Simulation summary

hybrid DFT (HSE06) predicts that a neutral Cu-on-Al antisite (next to 8 Cu and 4 Ni) in NiCu5Al2 (P4/mmm) (32-atom cell) has a mean density of states in a window of roughly ±0.4 eV centred on E_F of 0.274 states/eV per atom.

DFT (PBEsol) gives hexagonal As2 La2 Pt1(10-10) (P6_3/mmc, no. 194) (7.5 Å film) a mean density of states in a window of roughly ±0.2 eV centred on E_F of 0.411 states/eV per atom.

rVV10 gives triclinic Cd1 Ge2 O5(100) (P-1, no. 2) (9.7 Å film) an electron affinity χ of 5.3 eV.

DFT (PBEsol) gives hexagonal Ca1 Ge2 Rh3 (P6/mmm, no. 191) a Hill-averaged shear modulus G_H of 83.76 GPa, a Hill Young's modulus E_H of 212.9 GPa, a C11 of 239.3 GPa, a C12 of 75.77 GPa, a C13 of 117.0 GPa and a C33 of 329.6 GPa.

DFT (r2SCAN) predicts that a Ni_Pd center in rhombohedral Au1 In1 Pd2 Sc4 (R-3m, no. 166) (1 in 8) has a length of lattice vector a of 4.765 Å, a lattice constant c of 23.50 Å, a doped-site bond distance d_avg, averaged over the 14 nearest neighbours of 3.108 Å and a ΔV_atom/V_atom of -0.668 %.

v2-sregTM predicts that Ta4AlB10 (P6/mmm) has a mean density of states in a window of roughly ±0.4 eV centred on E_F of 0.257 states/eV per atom.

DFT (PBEsol) gives orthorhombic TlI3 (thallous triiodide) (Pnma, no. 62) a volume per atom of 38 Å3/atom.

GW (G₀W₀@r²SCAN) gives trigonal H6 Li1 Na1 Si1 (P312, no. 149) a calculated maximum gap around the Fermi energy of 4.832 eV and a calculated energy of the lowest unoccupied state relative to the highest occupied state of 4.832 eV.

DFT (LDA) gives orthorhombic Co2 Sn1 Zr2(100) (Cmmm, no. 65) (5.8 Å film) a specific surface energy of 2.3 J/m^2.

DFT (r2SCAN) gives orthorhombic Mn1 Ni5(100) (Cmmm, no. 65) (7.0 Å film) a mean nearest-neighbour distance of 2.417 Å, a vertical distance between the film's topmost and bottommost nuclei of 5.527 Å and a smallest interatomic separation of 2.354 Å.

hybrid DFT (HSE06) predicts that hexagonal Ga1 Si1 Sr1(11-20) (P-6m2, no. 187) (4.2 Å film) has a calculated band-gap energy of 0.0 eV.

SevenNet-l3i5 (machine-learned potential) predicts that the (010) surface of In2PAs (Cm) (8.5 Å film) has a specific surface energy of 0.5 J/m^2.

As measured, TaSe2 (P63/mmc) has a work function of 5.5 eV (film, 4 layers, in-situ ultraviolet photoemission). rVV10 gives a 2D sheet of hexagonal TaSe2 (tantalum(IV) selenide) (P-6m2, no. 187) (3 layers) (remark: doubtful: the cells may differ in a second way, such as a distortion that only some of them made, so their differences needn't come from the stated change) a vacuum work function of 5.5 eV.

hybrid DFT (HSE06) predicts that monoclinic Cs1 Li1 Pb1 Se2(100) (C2/m, no. 12) (7.6 Å film) has a mean nearest-neighbour distance of 2.827 Å, a vertical distance between the film's topmost and bottommost nuclei of 5.994 Å and a smallest interatomic separation of 2.590 Å.

DFT (LDA) predicts that orthorhombic Ru1 Ti3 (Immm, no. 71) has a lowest ω_opt(Γ) (< 0 if imaginary) of 175.8 cm-1.

HISS gives Hf substituting for Mo in β-MoB2 (R-3m) (1 in 8) a mean density of states in a window of roughly ±0.4 eV centred on E_F of 0.198 states/eV per atom.

PET-OMAD-S (machine-learned potential) gives a Li_i[0] center in monoclinic As2 Ga1 In5 N4 (Cm, no. 8) (24-atom cell, from the pure elements) a formation energy E_f of -0.3 eV.

rMS-RPBEl predicts that La5InAl4 (P4/mmm) has a mean density of states in a window of roughly ±0.4 eV centred on E_F of 0.506 states/eV per atom.

hybrid DFT (HSE06) gives an Al_Si center (12-fold site) in trigonal Si7 Ti10 (P-31m, no. 162) (1 in 14) a substitution energy of 1.3 eV.

r²SCAN+rVV10 predicts that a Si_Pd[0] center (next to 4 Ge, 4 Ni, 4 Pd and 1 Si) in tetragonal Ge1 Ni2 Pd2 Si1 (P4mm, no. 99) (24-atom cell) has a mean density of states in a window of roughly ±0.4 eV centred on E_F of 0.336 states/eV per atom.

DFT (r2SCAN) predicts that trigonal Al2 C4 Ta3 Zr3 (P3m1, no. 156) has a mean density of states in a window of roughly ±0.4 eV centred on E_F of 0.305 states/eV per atom.

hybrid DFT (HSE06) predicts that rhombohedral As1 S1 Sc2(11-20) (R-3m, no. 166) (9.3 Å film) has a mean density of states in a window of roughly ±0.2 eV centred on E_F of 0.407 states/eV per atom.

DFT (PBEsol) gives a Rh_Co center (site 1 of 2) in monoclinic Co6 Mg1 Zn6 (C2/m, no. 12) (1 in 12) a substitution energy of -0.3 eV.

HISS predicts that tetragonal Bi2 O1 Sc4(100) (I4/mmm, no. 139) (6.4 Å film) has a vacuum work function of 3.4 eV.